{"compound": "gas-phase reaction BH2(SiMe3) → BH + SiHMe3", "method": "PBE0-D3(BJ)", "remark": "not checked against measurements", "enthalpy of reaction at 298 K [kJ/mol]": 340.4, "reaction entropy at 298 K and 1 bar [J/(mol K)]": 119}
{"compound": "180° wall with an (010) wall plane in the polar o-phase (Pca2_1) of Hf₀.₅Zr₀.₅O₂", "system": "with the tetragonal pattern reversed and the polar layers in register, which is locally Pbca, cations ordered in planes that alternate along c, at -3% biaxial strain across the polar axis", "method": "r2SCAN", "remark": "not checked against measurements", "E_DW [mJ/m²]": -81.8, "wall-migration barrier for the entire wall advancing one step, each O staying in its own cation tetrahedron [mJ/m²]": 412.8, "difference in polarization between the two sides of the wall, O staying in its cation tetrahedron [μC cm⁻²]": 124.7}
{"compound": "a-InGaZnO (In:Ga:Zn = 5:1:3)", "system": "O atom (bonded to 3 In and 1 Zn at 1.99 to 2.54 Å), defect-free, quenched sample 4", "method": "r²SCAN with semicore states", "remark": "such values missed their lab check; a learned potential made the glass; the sign means little, as η is near 1", "oxygen-17 quadrupolar coupling C_Q [MHz]": -2.71}
{"compound": "Si(100)-(2×1):H with one H bonded to each Si of every dimer", "system": "band of the twist of CH2 bonded to C and Si (mixed with the rock of CH3 bonded to C; the higher in wavenumber of 2 such; one mode per cell) at the reacting site after the step Si-H* + Si(nPr)(OMe)3 → Si-Si(nPr)(OMe)2* + MeOH, 1.2 nm² cell", "method": "r²SCAN+rVV10", "remark": "not checked against measurements; this method's intensities are noisy on Si and Ge, and weak ones by twofold or more; the product may have lower forms", "absolute IR intensity A per cell (E-field perpendicular to the surface) [km/mol]": 1.0}
{"compound": "In₂O₃(111) (bixbyite, Ia-3, fluorinated surface, 3.4 F/nm²)", "system": "reaction In* + F* + HCOOH(g) → In(HCOO)* + HF(g) at a top In atom (originally bonded to 3 O and 3 F), 1.78 nm² cell", "method": "HSE06-D3(BJ)//r²SCAN+rVV10", "remark": "not checked against measurements; a state may be metastable", "ΔE_rxn for the ligand-uptake step [eV]": -0.11}
{"compound": "gas-phase dissociation Si(OH)2(OMe)2 → Si(OH)(OMe)2 + OH", "method": "B2GP-PLYP-D3(BJ)//ωB97X-D3(BJ)", "remark": "not checked against measurements", "BDE at 0 K [eV]": 5.83}
{"compound": "SrHfO₃ perovskite", "system": "(111) film at -2% biaxial strain, space group P21/c, pseudocubic axes a ≤ b ≤ c, single domain at 0 K and fixed strain", "method": "r²SCAN+rVV10 with PBEsol's Born charges and ε∞", "remark": "not checked against measurements", "average total (electronic + ionic) dielectric constant": 24.3, "static ε_r perpendicular to the film surface": 27.6, "static dielectric constant ε_0 in the a direction": 24.4, "b-axis static dielectric constant": 24.2, "static dielectric constant along c": 24.2}
{"compound": "single interstitial Ru atom in a-Zn₂SiO₄", "system": "charge 0, mean over cells", "method": "r²SCAN+rVV10 on r²SCAN geometries", "remark": "not checked against measurements; a learned potential made the glass; charge or spin leaves the guest in some cells; an electronic state is unsure; may be too low, as a lower state was found", "overall barrier to travel 10 Å from the most stable position [eV]": 2.73}
{"compound": "methylated amorphous SiO₂ with 2.8 Si-CH₃/nm² and 1.4 OH/nm² (model of SiOCH)", "system": "reaction O-H* + Ru(acac)3 → O-Ru(acac)2* + Hacac (Ru(acac)3 = tris(acetylacetonato)ruthenium) at a full inhibitor layer of acetic acid (bound by AcOH + OH* → C2H3O2* + H2O; 0.7 per nm²), 1.45 nm² cell, gas at 10 Pa", "method": "transition-state theory on optB88-vdW//r²SCAN+rVV10", "remark": "not checked against measurements; crowded by its periodic images; one patch of a glass that a learned potential made; the slab may have a lower form; with estimated vibrations", "log10 of the net rate per site in s⁻¹ at 150 °C, ignoring competing reactions": -17.8, "log10 of the net rate per site in s⁻¹ at 250 °C, ignoring competing reactions": -14.9, "log10 of the net rate per site in s⁻¹ at 350 °C, ignoring competing reactions": -13.2}
{"compound": "antipolar orthorhombic (Pbca) HfO₂ doped with 12.5 cat.% Sm, charge-compensated by oxygen vacancies on 3.12% of the O sites", "system": "stress-free, one quasi-random Hf28Sm4O62 cell", "method": "LDA", "remark": "not checked against measurements", "ΔE relative to the polar Pca2_1 phase [meV per formula unit]": -2.7}
{"compound": "bare CoSi2(111), ending in a Si-Co-Si trilayer", "system": "N atom (bonded to 2 H and N, and to Si of the surface) of intact adsorbed N2H4, coverage 0.91 per nm²", "method": "r²SCAN+rVV10", "length of the N–H bond [Å]": 1.02, "nitrogen–nitrogen bond length [Å]": 1.46, "adsorbate–substrate bond distance d(N–Si) [Å]": 1.93, "height along the surface normal, measured from the adsorbate-free slab's topmost heavy atom [Å]": 1.8}
{"compound": "Mo(110) with 0.9×10¹⁴ cm⁻² I adsorbed on the terrace", "system": "etch step *Mo + *I → MoI(g) (the Mo is an adatom, and takes I from the terrace), 1.12 nm² cell", "method": "rev-vdW-DF2//r²SCAN+rVV10", "remark": "not checked against measurements; the open-shell product is less sure", "reaction energy including product desorption [eV]": 6.47, "desorption energy of the product molecule [eV]": 6.33}
{"compound": "amorphous In-Ga-O with In:Ga = 1:1", "system": "In atom (bonded to 5 O; to 6 O without the defect; 3.95 Å from the defect) at interstitial H (charge -1; as a hydroxyl; nearest metals Ga at 2.4 Å, Ga at 2.4 Å, Ga at 2.6 Å, In at 2.9 Å and In at 3.1 Å)", "method": "HSE06 on r²SCAN geometries", "remark": "such values missed their lab check, which had only other elements; a learned potential made the glass; it may ionize in a larger cell; metals trap two of the electrons, and in HSE06 such forms are almost never as stable as charge +1; includes a lasting rearrangement of the glass", "¹¹⁵In nuclear quadrupole coupling constant (C_Q) [MHz]": -322}
{"compound": "O interstitial in 2:1:2 (In:Ga:Zn) amorphous In-Ga-Zn oxide", "system": "at a site where it rests at charge 0 as a peroxide ion, with O bonded to Ga at 2.05 Å, In at 2.24 Å, and O bonded to Ga at 1.91 Å, In at 2.21 Å", "method": "HISS", "remark": "a learned potential made the glass; not checked against measurements, and a related check on crystals missed; a single hole may be bound too weakly; one site in one model", "(1-/0) CTL below the CBM [eV]": 0.87, "(2-/1-) CTL below the CBM [eV]": 1.49, "(1-/0) CTL above the VBM [eV]": 2.46, "(2-/1-) CTL above the VBM [eV]": 1.83}
{"compound": "polar orthorhombic (Pca21) Hf0.5Zr0.5O2 with La on 6.25% of the cation sites and compensating vacancies on 1.56% of the O sites", "system": "(111) film at +2% biaxial strain, one quasi-random Hf15Zr15La2O63 cell, uniform polarization reversal with oxygen crossing the cation planes, through Pbcm", "method": "LDA", "remark": "not checked against measurements", "energy barrier for polarization reversal [meV per formula unit]": 145.8, "E_reversed − E_initial (dopants fixed in place) [meV per formula unit]": -1.9, "spontaneous polarization P_s (half the switched charge along c) [μC cm⁻²]": 68.7}
{"compound": "gas-phase dissociative ionization e⁻ + GaMe(SiMe3) → Ga(SiMe3) + CH3⁺ + 2 e⁻", "method": "PBE0-D3(BJ)//ωB97X-D3(BJ)", "remark": "not checked against measurements", "thermodynamic threshold energy at 0 K [eV]": 11.85}
{"compound": "pristine Cu₂O(111)", "system": "ordered monolayer of the thiol C12H26S (R-SH → RS* + H*, R = dodecyl, H* on a surface anion), 3.23 molecules per nm², 1 per cell", "method": "optB88-vdW on rev-vdW-DF2 geometries", "remark": "this kind of calculation missed its lab check; such changes were mostly too negative; a non-stoichiometric surface may be more stable; includes a rearrangement of the surface", "work function shift ΔΦ on coating (vacuum-level step, excluding band bending) [eV]": -1.36}
{"compound": "low-density a-InGaZnO₄ (ρ = 5.53 g/cm³)", "system": "In atom (neighbours O at 2.09, 2.10, 2.20, 2.20, 2.20 and 2.49 Å; nearest metal Ga at 3.12 Å), defect-free, quenched sample 1", "method": "r²SCAN ΔSCF", "remark": "not checked against measurements; a learned potential made the glass", "In 3d chemical shift in binding energy, referenced to the average of all In sites in the defect-free film [eV]": -0.13}
{"compound": "Pca2_1 ZrO₂ (011) slab in vacuum (4 cation layers)", "system": "polar axis c, bare, faces named by its polarization as cut", "method": "r²SCAN on r²SCAN+rVV10 geometries", "remark": "not checked against measurements; the film left that phase as it relaxed, and what it became depends on the search", "surface excess energy per unit area relative to the parent crystal, averaged over both sides [J m⁻²]": 1.184, "E − E(bulk monoclinic P21/c) [meV per cation]": 749.1, "E_vac(P+ face) − E_vac(P− face) [eV]": 0.00}
{"compound": "monoclinic HfO2", "space_group": "P21/c", "system": "S on O's site, in its lowest form at each charge", "method": "DD-r²SCAN", "remark": "not checked against measurements", "(0/2+) CTL above the VBM [eV]": 2.40, "pressure dependence of the (+2/0) level above E_V, d(E_T − E_V)/dP [meV/GPa]": -9, "pressure coefficient of the (+2/0) transition level relative to the conduction band, as depth below the CBM [meV/GPa]": 17}
{"compound": "CuAl₂ (copper dialuminide)", "space_group": "I4/mcm", "system": "isolated [100] nanowire with a diameter of 1.48 nm, made, 72 atoms per repeat, as Al48Cu24", "method": "r2SCAN", "remark": "partly reconstructed from the ideal cut", "average bond length change upon relaxation from the ideal cut [%]": -1.0, "maximum internuclear distance across the wire [Å]": 14.7}
{"compound": "SiH2Cl2 adsorbed on bare rutile TiO2(110)", "system": "coverage 0.87 per nm², intact", "method": "r²SCAN+rVV10", "remark": "not checked against measurements; depends on the slab's thickness; at best metastable, as a reacted form is lower in r2SCAN+rVV10", "energy of adsorption, negative when adsorption is favorable [eV]": -0.83}
{"compound": "amorphous In-Zn oxide (In:Zn = 1:1)", "system": "Zn atom (bonded to 4 O; 2.75 Å from the defect) at interstitial H (charge -1; as a hydroxyl; nearest metals Zn at 2.5 Å, Zn at 2.5 Å, Zn at 2.6 Å, In at 2.6 Å and In at 2.6 Å)", "method": "HSE06 on r²SCAN geometries", "remark": "such values missed their lab check; a learned potential made the glass; metals trap two of the electrons, and in HSE06 such forms are almost never as stable as charge +1", "electric quadrupole interaction constant C_Q(⁶⁷Zn) [MHz]": 41.5}
{"compound": "amorphous Ga-Zn oxide (Ga:Zn = 1:2)", "system": "O atom (bonded to 4 Zn; 3.74 Å from the defect) at an O vacancy holding one H (charge +1; as H on metal; the missing O was bonded to 2 Ga and 1 Zn; nearest metals Ga at 1.7 Å, Zn at 2.9 Å, Ga at 3.0 Å, Zn at 3.4 Å and Zn at 3.4 Å)", "method": "r2SCAN", "remark": "such values missed their lab check; a learned potential made the glass", "oxygen-17 quadrupolar coupling C_Q [MHz]": 4.41, "asymmetry parameter η of the electric field gradient tensor": 0.13}
{"compound": "2-atom Ru cluster on Ru(0001), with a full layer of H in fcc hollows", "system": "lowest form found, including any reaction with the surface", "method": "r²SCAN+rVV10", "remark": "this method missed its lab check; it reacts with the surface, and a lower structure may well be missing", "E_b = [n E_adatom/slab − E_cluster/slab − (n − 1) E_slab]/n [eV]": 0.76, "energy per atom relative to the bulk metal [eV]": 2.02, "energy released per atom on forming the adsorbed cluster from free gas-phase atoms (positive if exothermic) [eV]": 4.65}
{"compound": "RhHg₂", "space_group": "P4/mmm", "experiment": "a = 4.551, c = 2.998 Å (diffraction)", "method": "RPBE", "unit-cell edge length a [Å]": 4.706, "unit cell dimension c [Å]": 3.081}
{"compound": "hydrogen interstitial close to the amorphous Al₂O₃/amorphous SiO₂ interface", "system": "0.3 Å into the amorphous SiO2 from interface 2, bonded to 1 O at charge +1, bonded to 1 Al at charge -1, Fermi level at the VBM of amorphous Al2O3, against H2 molecules", "method": "HISS", "remark": "one site in one model; not checked against measurements", "formation energy of the defect with charge q = +1 [eV]": -3.98, "formation energy of the defect with charge q = -1 [eV]": 5.36}
{"compound": "H interstitial close to the Si(001)/Si₂N₂O interface", "system": "4.5 Å into the amorphous Si2N2O from interface 2, bonded to 1 N at charge +1, bonded to 2 Si at charge -1", "method": "HSE06", "remark": "one site in one model; one charge is only metastable; its depth differs with its charge; this method missed its lab check", "E(+1/-1) − E_V, with E_V of amorphous Si₂N₂O [eV]": 3.58, "energy from the +1/-1 transition level up to the amorphous Si₂N₂O CBM [eV]": 1.43}
{"compound": "hydrolytic cleavage of the silicon–tin bond of the SiGeSn model compound Si(OH)₃-SnH₃ by H2O in an aqueous medium", "system": "3 further explicit waters, in pure water, associative path", "method": "ωB97M-V/SMD//B3LYP-D4", "remark": "this method missed its lab check", "ΔG(INT3) vs. separated reactants (bond broken, new group on the center, 25 °C) [kJ/mol]": 45.8, "ΔG‡ of TS4 measured from the separated reactants at 25 °C (Si–O scission and H transfer) [kJ/mol]": 56.3, "Gibbs energy of the fourth intermediate relative to the separated reactants (with the bond broken and a new group on the center, 25 °C) [kJ/mol]": 14.9, "Gibbs energy change from the isolated reactants to the fifth transition state (H transfer) at 25 °C [kJ/mol]": 21.6, "free energy of the product complex with respect to the isolated reactants at 25 °C [kJ/mol]": -79.8}
{"compound": "adsorbate-free W (110) facet", "system": "C atom (in C3H7Si; bonded to 3 H and C) of reacted Si(nPr)Cl3 (split into C3H7Si (on W) and 3 × Cl (on W)), coverage 0.88 per nm²", "method": "r²SCAN on r²SCAN+rVV10 geometries", "remark": "other products may be lower", "initial-state Bader charge of C (no core hole) [e]": 0.00}
{"compound": "CaZnGe", "space_group": "P6₃/mmc", "system": "r2SCAN structure", "method": "PBEsol + Boltzmann transport with a constant relaxation time", "remark": "the same calculation in r2SCAN missed its lab check on Hall coefficients for a constant mean free path; the mean Hall coefficient's sign depends on the scattering that is assumed", "initial slope dρ_H/dB of the ordinary Hall resistivity for B ∥ a at 295 K (negative if electron-like) [×10⁻¹⁰ m³/C]": 16.0, "R_H (ordinary, B → 0, B ∥ c, T = 295 K, negative if electron-like) [×10⁻¹⁰ m³/C]": 151, "low-field ordinary Hall constant at 295 K, averaged over field directions (positive if hole-like) [×10⁻¹⁰ m³/C]": 60.8}
{"compound": "amorphous In-Ga oxide (In:Ga = 1:2)", "system": "O atom (bonded to 3 Ga; 3.10 Å from the defect) at interstitial H (charge +1; as a hydroxyl; nearest metals Ga at 2.5 Å, Ga at 2.6 Å, In at 2.7 Å, Ga at 2.7 Å and In at 2.9 Å)", "method": "HSE06 on r²SCAN geometries", "remark": "such values missed their lab check; a learned potential made the glass; includes a lasting rearrangement of the glass", "oxygen-17 quadrupolar coupling C_Q [MHz]": 5.99}